Computed values

HSE run on orthorhombic Ba2SiO4 (space group Pnma) finished: calculated least direct gap = 6.43 eV
AM05 run on Fe₂MnGa (space group Fm3̄m, no. 225) finished: spin moment of Fe = 0.00 μB, spin moment of Mn = 2.21 μB
LAK run on tetragonal Ni₃P finished: net moment = 0.00 μB per atom
G0W0 from r2SCAN run on tetragonal TlS (space group I4/mcm), on the r2SCAN+rVV10 structure finished: calculated band gap = 1.37 eV [measured: band gap 0.96 eV (single crystal, thermal gap from intrinsic conductivity normal to the cleavage plane)]
PBE0 run on cubic TiBr₄ finished: energy of formation = -1.37 eV per atom [measured: formation enthalpy -616.5 kJ/mol (powder, 298.15 K, calorimetry of the direct reaction of titanium with bromine)]
rVV10 run on HoCoO3 (space group Pnma) finished: energy of formation = -2.53 eV per atom
r2SCAN0 run on beta-CdP2 (space group P43212) finished: electronic permittivity = 7.71 [measured: CdP2 (tetragonal): electronic permittivity 7.7 (single crystal, along c, 300 K, infrared reflectivity oscillator fit)]
vdW-DF3-opt2 run on cubic Laves phase GdFe₂ finished: volume = 15.6 Å³ per atom
OFR2 run on bcc Mo finished: lattice constant a = 3.137 Å [measured: a = 3.147 Å (powder, 298 K, X-ray diffraction)]
r2SCAN+rVV10, corrected for spin-orbit coupling run on pyrite-type PtSb2 (space group Pa-3) finished: energy of formation = -0.52 eV per atom [measured: formation enthalpy -159.6 kJ/mol (powder, high-temperature direct synthesis calorimetry)]
r2SCANh run on RhGa3 (space group P42/mnm) finished: lattice constant a = 6.470 Å, lattice constant c = 6.536 Å [measured: a = 6.481, c = 6.527 Å (powder XRD)]
OFR2 run on 2-MnP4 (space group P-1) finished: volume = 14.5 Å³ per atom [measured: volume 14.61 Å³/atom (diffraction)]
OFR2 run on SmRh2 (space group Fd-3m) finished: lattice constant a = 7.514 Å [measured: a = 7.505 Å (diffraction)]
RPA run on WCl4 (space group C2/m), on the r2SCAN+rVV10 structure finished: cohesive energy = 3.55 eV per atom [measured: cohesive energy 3.76 eV per atom (heats of formation)]
G0W0 from r2SCAN, plus r2SCAN's shift by spin-orbit coupling run on monoclinic ZnAs₂, at the r2SCAN geometry finished: calculated band gap = 0.99 eV [measured: band gap 0.92 eV]
evGW0 run on alpha-SrAl₂O₄, at the r2SCAN geometry finished: calculated band gap = 7.67 eV [measured: optical gap 6.5 eV (onset of fundamental absorption in VUV spectra)]
PBE+D3 run on YB₄ (space group P4/mbm, no. 127) finished: volume = 9.9 Å³ per atom [measured: volume 10.16 Å³/atom (diffraction)]
HSEsol run on Pb4FeSb6S14 (space group P21/c) finished: energy of formation = -0.42 eV per atom
r2SCAN, corrected for spin-orbit coupling run on Na₂IrO₃ (space group C2/m, no. 12) finished: energy of formation = -1.40 eV per atom
rev-vdW-DF2 run on anatase TiO₂ finished: volume = 11.5 Å³ per atom [measured: volume 11.36 Å³/atom (diffraction)]
revTPSS run on alpha-Rh₂O₃ finished: calculated least direct gap = 1.04 eV [measured: Rh2O3 (III, Pbca): band gap 1.2 eV]
r2SCAN+D4 run on LaNi (space group Cmcm) finished: volume = 22.5 Å³ per atom
revPBE+D3 run on delafossite CuAlO2 (space group R-3m) (remark: of the electrons alone, at long wavelengths) finished: refractive index = 2.38, birefringence = 0.344
HSE run on double perovskite Ba2MgWO6 (space group Fm-3m) finished: calculated least direct gap = 4.46 eV
HISS run on K₂EuSiSe₅ (space group P2₁/c, no. 14), lattice parameters and atomic positions from r2SCAN+rVV10 finished: calculated band gap = 2.57 eV [measured: band gap 2.0 eV (monoclinic)]
revPBE run on rocksalt CeS finished: spin moment of Ce = 0.62 μB [measured: ordered moment 0.57 μB (for Ce)]
HSE run on hexagonal VSi₂ finished: Debye temperature = 839 K [measured: Debye temperature 660 K (calorimetric, low-temperature specific heat)]
SCAN run on ferroelectric LiTaO₃ finished: calculated least direct gap = 4.46 eV [measured: smallest direct gap 4.9 eV (298 K)]
BEEF-vdW run on monoclinic TlGaSe₂ finished: lattice constant a = 11.101 Å, lattice constant b = 11.076 Å, lattice constant c = 16.274 Å, cell angle β = 99.89 degrees [measured: a = 10.772, b = 10.771, c = 15.636 Å (monoclinic layered, literature crystal structure, on the paper's own axes)]
r2SCANh run on Fe₂As (space group P4/nmm, no. 129) finished: lattice constant a = 3.867 Å, lattice constant c = 5.779 Å [measured: a = 3.63, c = 5.97 Å (Cu2Sb type)]
HSE run on cubic BaF₂ (space group Fm3̄m, no. 225) finished: lattice constant a = 6.208 Å [measured: a = 6.2 Å (cF12)]
RPBE run on antifluorite Be₂C finished: bulk modulus = 194 GPa